Computed values

As measured, SnPdHf (F-43m) has a volume of 20.83 Å³/atom (diffraction). PET-OMAD-S (machine-learned potential) predicts that half-Heusler SnPdHf (F$\bar{4}$3m) has a volume of 20.7 Å³ per atom. PET-OMat-S (machine-learned potential) predicts that VInNAs (R3m) has a volume of 18.1 Å³ per atom. PBEsol gives TiMgB$_{4}$ (Pmmm) a density of 3.616 g/cm³, a mean distance to the nearest neighbour of 1.963 Å, a mean distance from Mg to its 12 nearest neighbours of 2.420 Å and a mean distance from Ti to its 12 nearest neighbours of 2.402 Å. LDA (VWN) gives Re$_{3}$Ta$_{2}$ (R$\bar{3}$m) a density of states within about 0.2 eV of the Fermi level of 0.644 states/eV per atom.